Li3ScSb2 in P-3m1
functional: HSE
calculated E_gap: 0.00 eV

rhombohedral Cs₃Au₃SbP in R3m, No. 160
functional: HSE
calculated E_gap: 1.83 eV

rhombohedral NiZr₂S₄ in R3̄m, No. 166
functional: r2SCAN+rVV10
calculated E_gap: 0.00 eV

orthorhombic BiCdO₂Br in Cmcm, No. 63
functional: r2SCAN+rVV10
calculated E_gap: 2.22 eV
measured: BiCdO2Br (alloy, I4/mmm): band gap = 2.76 eV (nanostructure, diffuse reflectance)